Calculated properties

Compound, Symmetry, expt., Method, Remark, E_form [eV atom⁻¹]
rock-salt cesium fluoride, Fm-3m, "formation enthalpy = -553.5 kJ/mol (cubic, 298 K)", HSE06, -, -2.70
L21 Co2TiAl, -, "formation enthalpy = -220 kJ/mol (powder, 298 K, high-temperature direct synthesis calorimetry)", BLYP, -, -0.62
triclinic Ag6Mo10O33, P-1, -, revPBE, it relaxed far from the starting structure, -1.51
L12 YbIn3, -, -, r2SCAN+rVV10, -, -0.51
tetragonal InPS4, I-4, -, vdW-DF2, -, -0.39
monoclinic iron phosphorus trisulfide (FePS3), C2/m, -, HSE06+D3, D3 may have made this false, -0.61
tetragonal Pb2MnO4, P-421c, -, rev-vdW-DF2, -, -1.52
orthorhombic KY(TeO3)2, Pnma, -, HSE06, -, -1.91